Simulation summary

[vdW-DF2] rhombohedral germanium monotelluride: isotropic shear modulus = 11.7 GPa, isotropic Young's modulus = 29.7 GPa, isotropic Poisson's ratio = 0.265, elastic constant C11 = 56.8 GPa, elastic constant C12 = 16.4 GPa, elastic constant C13 = 13.7 GPa [experimental value: shear modulus 23.4 GPa (ultrasonic pulse-echo time of flight), Young's modulus 50.9 GPa (resonant ultrasound spectroscopy at room temperature), Poisson's ratio 0.25 (rhombohedral, ceramic, 300 K, derived from ultrasonic sound velocities)]